Simulation summary

When a P dopant on an O site (site 1 of 4) in ordered Ge0.25Si0.75O2 (P2/m) (6.25% P doping) is calculated with PBEsol, the M_tot per cell is 1 Bohr magnetons and the largest on-site spin moment is 0.315 Bohr magnetons.
We ran PBEsol on the (100) surface of YFe2Si2 (I4/mmm) (5.9 Å film) (remark: doubtful) and found that its nearest-neighbor distance averaged over all atoms is 2.391 Å, its slab thickness between the outermost nuclei is 3.987 Å and its closest atom–atom distance is 2.200 Å.
When Pb3Se2Te (C2/m) is calculated with PBE, the theoretical largest eigenvalue gap in the neighborhood of the Fermi level is 0.425 eV and the theoretical HOMO-LUMO energy gap ΔEHL is 0.425 eV.
When a neutral Mn vacancy in ilmenite-type MnNiO3 (R-3) (40-atom cell) is calculated with r2SCAN, the average nearest-neighbor outward relaxation at the defect site is 0.165 Å and the largest displacement of a host atom is 0.303 Å.
When a two-dimensional crystal of TiSn2S3Se3 is calculated with rev-vdW-DF2, the formation enthalpy is -0.55 eV/atom.
When a neutral Hg vacancy in CsCl-type LaHg (32-site supercell, μ_Hg at the Hg-rich limit) is calculated with PBE, the ΔEf is 1.52 eV.
We ran HSE06@PBE on Ba2PCl (R-3m) and found that its theoretical bandgap is 1.70 eV.
We ran PBEsol on the (10-10) surface of AgLiCl2 (R-3m) (5.4 Å film) and found that its surface formation energy is 0.21 J m⁻².
When Cs2PdC2 (P-3m1) is calculated with PBE, the lattice parameter a is 5.734 Å, the unit-cell parameter c is 5.309 Å, the mass density is 4.353 g/cm³, the nearest-neighbor distance averaged over all atoms is 2.256 Å and the closest atom–atom distance is 1.273 Å. When Cs2PdC2 (P-3m1) is measured, a = 5.624, c = 5.298 Å (diffraction).
We ran PBEsol on ordered W0.5Mo0.5Ge0.5Si1.5 (Amm2) and found that its formation enthalpy is -0.41 eV/atom.
When the (110) facet of zinc blende aluminum arsenide (F-43m) (t_film = 10.0 Å) is calculated with r2SCAN, the ionisation energy is 5.62 eV. As measured, AlAs (F-43m) has an ionisation energy of 6 eV.
When Rh2CoCu3Ni2 (Fmm2) is calculated with PBEsol, the magnetic moment is 0.46 Bohr magnetons per atom.